With PBEsol, we obtain for LaMnSbO6 in P312 an elastic constant C44 of 59.26 GPa, a largest spin moment on one atom of 2.693 μB, a magnetocrystalline anisotropy (positive for an easy axis) of 0.001 meV/atom, a magnetocrystalline anisotropy per volume (positive for an easy axis) of 0.012 MJ/m³, an orbital moment of the most magnetic element of -0.022 μB and a Poisson's ratio (Hill average) of 0.330.
With SevenNet-0 (machine-learned potential), we obtain for Ni5Au2Sn in I4/mmm an elastic constant C44 of 51.72 GPa, a Poisson's ratio (Hill average) of 0.391, a longitudinal speed of sound in a polycrystal of 3.984 km/s, a transverse speed of sound in a polycrystal of 1.683 km/s and an elastic Debye temperature of 236.5 K.
With MACE-MPA-0 (machine-learned potential), we obtain for Rb5AgO2Te in P4/mmm, tetragonal an elastic constant C44 of 5.76 GPa, a Poisson's ratio (Hill average) of 0.307, a longitudinal speed of sound in a polycrystal of 2.928 km/s, a transverse speed of sound in a polycrystal of 1.545 km/s and an elastic Debye temperature of 157.5 K.
Calculations on PrTeCl in P4/nmm, tetragonal with PBEsol yield an elastic constant C44 of 28.83 GPa, a largest spin moment on one atom of 1.963 μB, a Poisson's ratio (Hill average) of 0.283, a longitudinal speed of sound in a polycrystal of 3.977 km/s, a transverse speed of sound in a polycrystal of 2.188 km/s and an elastic Debye temperature of 244.6 K.
Calculations on SrGa2P2 in P6_3/mmc, hexagonal with PBEsol yield an elastic constant C44 of 46.65 GPa, a Poisson's ratio (Hill average) of 0.215, a longitudinal speed of sound in a polycrystal of 5.402 km/s, a transverse speed of sound in a polycrystal of 3.255 km/s and an elastic Debye temperature of 383.0 K.
Calculations on Pt5AgSi in P4/mmm, tetragonal with PET-OMat-S (machine-learned potential) yield an elastic constant C44 of 54.64 GPa, a Poisson's ratio (Hill average) of 0.379, a longitudinal speed of sound in a polycrystal of 4.005 km/s, a transverse speed of sound in a polycrystal of 1.767 km/s and an elastic Debye temperature of 235.9 K.
Calculations on LaZrO2 in R-3m with SevenNet-l3i5 (machine-learned potential) yield an elastic constant C44 of 54.07 GPa, a Poisson's ratio (Hill average) of 0.369, a longitudinal speed of sound in a polycrystal of 6.022 km/s, a transverse speed of sound in a polycrystal of 2.744 km/s and an elastic Debye temperature of 373.6 K.
Calculations on CsMoTeO6 in P312, trigonal with MACE-MPA-0 (machine-learned potential) yield an elastic constant C44 of 9.51 GPa, a Poisson's ratio (Hill average) of 0.335, a longitudinal speed of sound in a polycrystal of 4.132 km/s, a transverse speed of sound in a polycrystal of 2.059 km/s and an elastic Debye temperature of 256.1 K.
Calculations on Ca2ZrTiO6 in P4/mmm, tetragonal with rigid-ion Morse (force field) yield an elastic constant C44 of 79.65 GPa, a Poisson's ratio (Hill average) of 0.264, a longitudinal speed of sound in a polycrystal of 8.801 km/s, a transverse speed of sound in a polycrystal of 4.987 km/s and an elastic Debye temperature of 705.0 K.
Calculations on Cr3Co in Pm-3n, cubic with PBEsol yield an elastic constant C44 of 109.0 GPa, a largest spin moment on one atom of 0.709 μB, a Poisson's ratio (Hill average) of 0.293, a longitudinal speed of sound in a polycrystal of 7.428 km/s, a transverse speed of sound in a polycrystal of 4.022 km/s and an elastic Debye temperature of 602.4 K.
With MACE-MPA-0 (machine-learned potential), we obtain for HfCo4Zn2Ge in P4/mmm an elastic constant C44 of 102.7 GPa, a Poisson's ratio (Hill average) of 0.339, a longitudinal speed of sound in a polycrystal of 5.242 km/s, a transverse speed of sound in a polycrystal of 2.586 km/s and an elastic Debye temperature of 370.2 K.
With MACE-MPA-0 (machine-learned potential), we obtain for Ag12Al5Sn in P-62m, hexagonal an elastic constant C44 of 21.29 GPa, a Poisson's ratio (Hill average) of 0.352, a longitudinal speed of sound in a polycrystal of 3.821 km/s, a transverse speed of sound in a polycrystal of 1.824 km/s and an elastic Debye temperature of 235.5 K.
With PET-OMat-S (machine-learned potential), we obtain for CaZnBiSb in I4/mmm, tetragonal an elastic constant C44 of 17.29 GPa, a Poisson's ratio (Hill average) of 0.322, a longitudinal speed of sound in a polycrystal of 3.079 km/s, a transverse speed of sound in a polycrystal of 1.579 km/s and an elastic Debye temperature of 175.6 K.
With MACE-MPA-0 (machine-learned potential), we obtain for Ca2Ir3Sn in R-3m, rhombohedral an elastic constant C44 of 43.86 GPa, a Poisson's ratio (Hill average) of 0.340, a longitudinal speed of sound in a polycrystal of 4.174 km/s, a transverse speed of sound in a polycrystal of 2.055 km/s and an elastic Debye temperature of 255.8 K.
Calculations on FeAg2Al3Ga3 in P-62m, hexagonal with MACE-MPA-0 (machine-learned potential) yield an elastic constant C44 of 19.20 GPa, a Poisson's ratio (Hill average) of 0.379, a longitudinal speed of sound in a polycrystal of 4.056 km/s, a transverse speed of sound in a polycrystal of 1.788 km/s and an elastic Debye temperature of 239.8 K.
With PET-MAD-S 1.6 (machine-learned potential), we obtain for Pd3Zn2In in P4/mmm, tetragonal an elastic constant C44 of 67.70 GPa and a Poisson's ratio (Hill average) of 0.367.
With MACE-MPA-0 (machine-learned potential), we obtain for Ag12Al5Zn in P-62m an elastic constant C44 of 28.02 GPa, a Poisson's ratio (Hill average) of 0.337, a longitudinal speed of sound in a polycrystal of 3.989 km/s, a transverse speed of sound in a polycrystal of 1.980 km/s and an elastic Debye temperature of 258.2 K.
With PET-MAD-S 1.6+D3(BJ) (machine-learned potential), we obtain for InGa2Al3As6 in R3, rhombohedral an elastic constant C44 of 29.76 GPa, a Poisson's ratio (Hill average) of 0.265, a Vickers hardness (empirical estimate) of 5.626 GPa, a longitudinal speed of sound in a polycrystal of 5.012 km/s, a transverse speed of sound in a polycrystal of 2.833 km/s and an elastic Debye temperature of 328.0 K.
Calculations on Pb2CaNP in P4/mmm, tetragonal with PET-OMat-S (machine-learned potential) yield an elastic constant C44 of 20.72 GPa, a Poisson's ratio (Hill average) of 0.348, a longitudinal speed of sound in a polycrystal of 3.472 km/s, a transverse speed of sound in a polycrystal of 1.677 km/s and an elastic Debye temperature of 195.6 K.
Calculations on Ir5Pd in P4/mmm, tetragonal with MACE-MPA-0 (machine-learned potential) yield an elastic constant C44 of 185.1 GPa, a Poisson's ratio (Hill average) of 0.286, a longitudinal speed of sound in a polycrystal of 5.311 km/s, a transverse speed of sound in a polycrystal of 2.909 km/s and an elastic Debye temperature of 395.8 K.
Calculations on HgAsSb in P3m1, trigonal with PBEsol yield an elastic constant C44 of 18.02 GPa, a Poisson's ratio (Hill average) of 0.316, a longitudinal speed of sound in a polycrystal of 2.758 km/s, a transverse speed of sound in a polycrystal of 1.431 km/s and an elastic Debye temperature of 163.7 K.
Calculations on FePd5 in R32, rhombohedral with PET-OMat-S (machine-learned potential) yield an elastic constant C44 of 40.73 GPa, a Poisson's ratio (Hill average) of 0.331, a longitudinal speed of sound in a polycrystal of 4.189 km/s, a transverse speed of sound in a polycrystal of 2.104 km/s and an elastic Debye temperature of 285.8 K.
With PET-OMat-S+D3(BJ) (machine-learned potential), we obtain for Ga3Se2S in P3m1 (at 3 GPa) an elastic constant C44 of 20.79 GPa and a Poisson's ratio (Hill average) of 0.263.
Calculations on Mg2In2O5 in P63/mmc with MACE-MPA-0 (machine-learned potential) yield an elastic constant C44 of 45.80 GPa, a Poisson's ratio (Hill average) of 0.346, a longitudinal speed of sound in a polycrystal of 6.013 km/s, a transverse speed of sound in a polycrystal of 2.914 km/s and an elastic Debye temperature of 410.4 K.
With SevenNet-l3i5 (machine-learned potential), we obtain for Cs2YScS4 in P-3m1, trigonal an elastic constant C44 of 20.76 GPa, a Poisson's ratio (Hill average) of 0.269, a longitudinal speed of sound in a polycrystal of 4.315 km/s, a transverse speed of sound in a polycrystal of 2.425 km/s and an elastic Debye temperature of 265.2 K.
With rVV10, we obtain for SbS in P-3m1, trigonal an elastic constant C44 of 22.13 GPa and a Poisson's ratio (Hill average) of 0.280.
With MACE-MPA-0 (machine-learned potential), we obtain for YV2Al4 in I4/mmm, tetragonal an elastic constant C44 of 66.34 GPa, a Poisson's ratio (Hill average) of 0.227, a longitudinal speed of sound in a polycrystal of 6.860 km/s, a transverse speed of sound in a polycrystal of 4.076 km/s and an elastic Debye temperature of 522.2 K.
Calculations on zinc-blende CdS in F-43m with r2SCAN yield an elastic constant C44 of 25.76 GPa, a Poisson's ratio (Hill average) of 0.373, a longitudinal speed of sound in a polycrystal of 4.217 km/s, a transverse speed of sound in a polycrystal of 1.900 km/s and an elastic Debye temperature of 216.9 K. Experimentally, CdS (P63mc) has a Poisson's ratio of 0.364 (isotropic average of measured elastic constants) and a transverse speed of sound of 1.8 km/s (300 K). Experimentally, CdS (hexagonal, P63mc) has a Debye temperature of 215 K. Experimentally, CdS (wurtzite, P63mc) has a longitudinal speed of sound of 4.24 km/s.
With r2SCAN, we obtain for In2GaAl2As5 in I-4m2, tetragonal (constrained to the In2GaAl2Sb5 lattice) an elastic constant C44 of 27.81 GPa, a Poisson's ratio (Hill average) of -0.003, a longitudinal speed of sound in a polycrystal of 3.678 km/s, a transverse speed of sound in a polycrystal of 2.605 km/s and an elastic Debye temperature of 266.0 K.
Calculations on MnWN2 in P6_3/mmc, hexagonal with SevenNet-0 (machine-learned potential) yield an elastic constant C44 of 87.94 GPa, a Poisson's ratio (Hill average) of 0.338, a longitudinal speed of sound in a polycrystal of 5.771 km/s, a transverse speed of sound in a polycrystal of 2.856 km/s and an elastic Debye temperature of 448.0 K.
Calculations on Ru3Co4Ga in P4/mmm, tetragonal with MACE-MPA-0 (machine-learned potential) yield an elastic constant C44 of 115.2 GPa, a Poisson's ratio (Hill average) of 0.294, a longitudinal speed of sound in a polycrystal of 5.883 km/s, a transverse speed of sound in a polycrystal of 3.178 km/s and an elastic Debye temperature of 455.6 K.
With MACE-MPA-0 (machine-learned potential), we obtain for AgAl2Se4 in P-42m an elastic constant C44 of 16.36 GPa, a Poisson's ratio (Hill average) of 0.268, a longitudinal speed of sound in a polycrystal of 2.999 km/s, a transverse speed of sound in a polycrystal of 1.690 km/s and an elastic Debye temperature of 188.1 K.